Simulation summary

Calculations on PtP4F12 in I-43m with HSE06+D3 yield a volume of 16.2 Å³ per atom.

With DFT (r2SCAN), we obtain for La2Cm4O11 in P21/c a formation energy of -3.23 eV per atom.

Calculations on Co2Ni2Zn in I4/mmm, tetragonal (elements: metals) with DFT (r2SCAN) yield an energy of the cheapest swap of two unlike atoms of 0.36 eV.

Calculations on Na12Mg2In8Ge2Se5S19 in Pm, monoclinic with hybrid DFT (HSE06) yield a calculated band gap of 0.82 eV.

With DFT (r2SCAN), we obtain for NiFeHf3Mo17S39 in P1, triclinic a net magnetic moment of 0.00 μB per atom.

With DFT (r2SCAN), we obtain for the (221) surface plane of CdGa7Al7PbAs16 in C2, monoclinic a surface energy of 0.74 J/m².

With r2SCAN, against HSE06's band edges, we obtain for N on O's site in LaAu3O6 in C2/c a defect's donor level, below the conduction-band bottom of 2.63 eV, a defect's acceptor level, above the valence-band top of 2.20 eV, a defect's deepest level, from the nearer band edge of 0.68 eV, a peak energy of the acceptor's emission of 1.88 eV and a defect's classical barrier to capture of 2.78 eV.

Experiment gives SiC (phase not stated) a shear modulus of 170 GPa (ceramic, sintered plate, average of nine points, ultrasonic pulse-echo) and a Young's modulus of 420 GPa (ceramic). With DFT (r2SCAN), we obtain for SiC (silicon carbide) in Aem2, orthorhombic a shear modulus of 160 GPa and a Young's modulus of 380 GPa.

Calculations on LiTiSiO4 in P4122 with hybrid DFT (HSE06) yield a calculated band gap of 2.89 eV.

In experiments on Zn2(AsO4)(OH) (Pnnm), the density is 4.475 g/cm³ (single crystal, 288 K). Calculations on adamite (Zn2(AsO4)(OH)) with DFT (r2SCAN) yield a density of 4.45 g/cm³, an energy above competing phases of -21 meV/atom and a cohesive energy of 3.97 eV/atom.

Calculations on Ti4WGe3 in I4/mcm, tetragonal with DFT (r2SCAN) yield a mean energy of a set of vacancies of 2.05 eV.

With r2SCAN+rVV10, we obtain for B3ON2F in Pnma, orthorhombic a volume of 9.8 Å³ per atom.

With DFT (r2SCAN), we obtain for double perovskite LiLa2SbO6 a net magnetic moment of 0.00 μB per atom.

Calculations on Hg2Mo3I7Br in P-1, triclinic with hybrid DFT (HSE06) yield a calculated least direct gap of 2.49 eV.

With DFT (r2SCAN), we obtain for Si5As6O25 in R3 a net magnetic moment of 0.00 μB per atom.

Experiment gives SrTa2O6 (Pnma) a band gap of 4.4 eV (powder, diffuse-reflection absorption spectroscopy). Calculations on SrTa2O6 (strontium metatantalate) in Pbcn, orthorhombic with hybrid DFT (HSE06) yield a calculated band gap of 6.06 eV.

As measured, NdAlO3 (R-3c) has a density of 7030 kg/m³. Calculations on neodymium aluminate perovskite in R-3c, rhombohedral with hybrid DFT (HSE06) yield a density of 6.90 g/cm³ and an energy above competing phases of -48 meV/atom.

Calculations on Mg3ZnIn8S16 in Pm, monoclinic with an optimally tuned hybrid (PBE-based, with a spin-orbit correction) yield a calculated excess of the least direct gap over the band gap, by the optimally tuned hybrid of 0.09 eV.

With DFT (r2SCAN), we obtain for Ag2HgGeS4 in Pc, monoclinic a net magnetic moment of 0.00 μB per atom.

With DFT (r2SCAN), we obtain for the (210) surface plane of TaCoSi in Pnma, orthorhombic an adsorption energy of whole N2 in r2SCAN of -0.95 eV.

Calculations on LaPd3O4 in Pm-3n, cubic with DFT (r2SCAN) yield a mean surface energy of the equilibrium shape of 1.15 J/m², a share of the equilibrium shape on its main form of face of 100 %, a flatness of the equilibrium shape of 1, an elongation of the equilibrium shape of 1, a sphericity of the equilibrium shape of 0.95 and a formation energy of a 5 nm particle of -1.422 eV per atom.

With DFT (r2SCAN), we obtain for interstitial C (C_i) in Ni4ZnAl2Ge in I4/mmm, tetragonal a binding energy of one added C atom of -2.42 eV, a volume that one added C atom takes up of 10.4 Å³ and a change of the cell's net moment with one C atom added of 0.00 μB.

Calculations on Cr2TiO8 in P213, cubic with hybrid DFT (HSE06) yield a calculated band gap of 3.20 eV.

Calculations on LaIn2 in Imma, orthorhombic with DFT (r2SCAN) yield a shear modulus of 33 GPa and a Young's modulus of 82 GPa.

With r2SCAN+rVV10, we obtain for the (001) surface plane of LiHg32Be6MoSe40 in P-4, tetragonal a surface energy of 0.40 J/m².

Calculations on Th3N4 (thorium(IV) nitride) in R-3m, rhombohedral with r2SCAN, for its lowest face yield a surface energy of 0.99 J/m² and an ionisation energy of the face of 3.50 eV.

With r2SCAN+rVV10, we obtain for CuAlPo2 in I-42d, tetragonal a formation energy of -0.10 eV per atom.

Calculations on Cd16Zn16OTe31 in Cmm2 with a learned potential, on a structure that the potential relaxed and DFT didn't yield a volume by a learned potential, on a structure that it relaxed and DFT didn't of 30.19 Å³ per atom, a formation energy by a learned potential, on a structure that it relaxed and DFT didn't of -0.559 eV per atom and an energy above rivals by a learned potential, on a structure that it relaxed and DFT didn't of 36 meV per atom.

Calculations on Ba4Cu3O7 in I-43m, cubic with r2SCAN+U yield a volume of 16.4 Å³ per atom.

With DFT (r2SCAN), we obtain for CsZr10O4N8 in P21/m, monoclinic a volume of 14.0 Å³ per atom.

With RPA, on RPBE's structures, we obtain for the (001) surface of β-MoGe2 in I4/mmm (sites: 1) an adsorption energy of H in the RPA of -0.10 eV, an adsorption energy of S in the RPA of -1.14 eV and an adsorption energy of H less that of S in the RPA of 1.04 eV.

With DFT (r2SCAN), we obtain for Ni2W(CN)8 in I4/mcm, tetragonal a volume of 19.6 Å³ per atom.